Calculated properties

Within PBEsol+D3(BJ), Zn3S2Te (space group P63mc, #186) is found to have an E_form of -0.50 eV atom⁻¹. TlGeSbBr6 (space group P312, #149) was studied in PET-OMat-S (machine-learned potential), where its E_form equals -0.82 eV atom⁻¹. Within r²SCAN+rVV10, TaMoS3Te (space group P3m1) (+2% biaxial strain in the (0001) plane, other dimensions held) (remark: doubtful: a missing or small moment may come from starting with too little spin, or none) is found to have a magnetic moment per atom of 0.00 μB/atom. Within SOGGA11, SrMg2AuGa (space group I4mm, #107) is found to have a DOS near E_F (about ±0.2 eV) of 0.653 states/eV per atom. Within HSE06 hybrid DFT, In3Ga2As4Sb (space group R3m, #160) (under biaxial strain of -1% in the (0001) plane) is found to have a calculated bandgap of 0.00 eV. Within DFT (PBEsol), ZnHg2SSe2 (space group Cmc21, #36) is found to have a modulus of rigidity (Hill average) of 18.45 GPa, an E_VRH of 50.10 GPa, a Hill-averaged Poisson ratio of 0.357, a polycrystalline longitudinal elastic wave velocity v_l of 3.396 km s⁻¹, a transverse acoustic velocity v_T in polycrystalline form of 1.600 km s⁻¹ and a θ_D from the mean sound velocity of 182.8 K. LaAuZn (space group P-6m2, #187) was studied in HSE06 hybrid DFT, where its calculated bandgap equals 0.00 eV. Within rVV10, orthorhombic antimony selenide (space group Pnma, #62) (under biaxial strain of -3% in the (010) plane) is found to have a cell volume per atom of 27.7 Å³/atom. Measurements on unstrained Sb2Se3 (Pnma) find a volume of 27.09 Å³/atom (diffraction). IrNiCu (space group I4mm, #107) was studied in DFT (PBEsol), where its DOS near E_F (about ±0.2 eV) equals 1.306 states/eV per atom, its mean magnitude of the group velocity on the Fermi surface equals 2.619 10⁵ m/s, its modulus of rigidity (Hill average) equals 99.22 GPa, its E_VRH equals 262.0 GPa, its C11 equals 400.6 GPa and its C12 equals 165.5 GPa. La3LuS4F4 (space group Imm2, #44) was studied in DD-RSH-CAM+SOC, where its calculated bandgap equals 3.55 eV. phosphorus trioxide (P2O3) (space group Fdd2, #43) was studied in r2SCAN meta-GGA (remark: without LO-TO splitting), where its maximum zone-center phonon frequency (no LO-TO splitting) equals 999 cm-1. Pb2CdSnSe4 (space group P2/m, #10) was studied in MACE-MPA-0 (machine-learned potential), where its cell volume per atom equals 27.8 Å³/atom. Sr2PdSe (space group R-3m, #166) (lattice fixed to that of Ba2PdSe) was studied in B1WC, where its calculated bandgap equals 1.25 eV. Within optB88-vdW, MgLaCu2 (space group Fm-3m, #225) (under biaxial strain of +1.2% in the (111) plane) is found to have a minimum optical phonon frequency ω_min at the Γ point (imaginary modes negative) of 49.34 cm-1. rubidium oxide (Rb2O) (space group P-3m1, #164) was studied in PBE0, where its calculated bandgap equals 1.77 eV. SnSi3O8 (space group Immm) was studied in DFT (PBEsol), where its cell volume per atom equals 8.9 Å³/atom. AlYPd2 (space group P4/mmm, #123) was studied in HSE06 hybrid DFT (remark: without LO-TO splitting), where its maximum zone-center phonon frequency (no LO-TO splitting) equals 246 cm-1. In3Al2P2As3 (space group Imm2, #44) was studied in LAK (remark: doubtful: it includes the strain energy of another functional's geometry), where its E_form equals -0.50 eV atom⁻¹. tellurium dioxide (TeO2) (space group C2/c, #15) was studied in r²SCAN+D3(BJ) (remark: without LO-TO splitting), where its maximum zone-center phonon frequency (no LO-TO splitting) equals 704 cm-1. In the lab, TeO2 (P41212) shows a highest zone-centre phonon of 786 cm⁻¹ (at 85 K, by Raman scattering, on a single crystal). Sr3BiBr3 (space group Pm-3m) was studied in r²SCAN+SOC, where its E_form equals -2.03 eV atom⁻¹. Na6O2S (space group P-31m) was studied in DFT-LDA (remark: doubtful), where its hole eff. mass (directional harmonic avg.) equals 5.077 m0. vanadium monoxide (VO) (space group P4/nmm, #129) (strained +1.5% in shear between [100] and [001]) was studied in HSEsol, where its minimum optical phonon frequency ω_min at the Γ point (imaginary modes negative) equals -165.2 cm-1. Hg8SeTe7 (space group P-42m, #111) was studied in DFT (PBEsol), where its C44 equals 20.53 GPa, its Hill-averaged Poisson ratio equals 0.354, its polycrystalline longitudinal elastic wave velocity v_l equals 2.789 km s⁻¹, its transverse acoustic velocity v_T in polycrystalline form equals 1.325 km s⁻¹ and its θ_D from the mean sound velocity equals 137.3 K. barium dititanate (BaTi2O5) (space group C2, #5) was studied in Hartree-Fock, where its calculated E_g (direct) equals 13.06 eV.